First-principles data

- ordered PdGe0.5Si0.5 [P21]: rev-vdW-DF2 (remark: doubtful: it includes the strain energy of another functional's geometry) formation energy -0.27 eV per atom
- ZrPtSe3Te, sheet: DFT (PBEsol) mean nearest-neighbour distance 2.569 Å, thickness t measured between outermost atomic centres 3.501 Å, unit-cell edge length a 3.726 Å, unit-cell parameter b 6.179 Å, mean Pt-site bond distance (CN = 6) 2.579 Å
- NbNO [I41md], +1.5% biaxial strain in the (001) plane: PET-MAD-S 1.6 (machine-learned potential) atomic volume 13.2 Å^3/atom; vs expt.: unstrained NbNO (P21/c): volume 10.65 Å³/atom (diffraction)
- CSiO4 [C2221]: DFT (PBEsol) atomic volume 10.1 Å^3/atom
- RuO2 [P42/mnm], at 3 GPa: DFT-LDA atomic volume 10.0 Å^3/atom; vs expt.: RuO2 (P42/mnm) at ambient pressure: volume 10.46 Å³/atom (diffraction)
- Zn2STe [P3m1]: DFT (PBEsol) atomic volume 23.5 Å^3/atom
- Si4Ge2CSn [P3m1], P3m1 order with 23% unlike pairs: DFT (PBE) atomic volume 20.2 Å^3/atom
- alpha-Ta: revTPSS atomic volume 17.8 Å^3/atom; vs expt.: volume 18.06 Å³/atom (diffraction)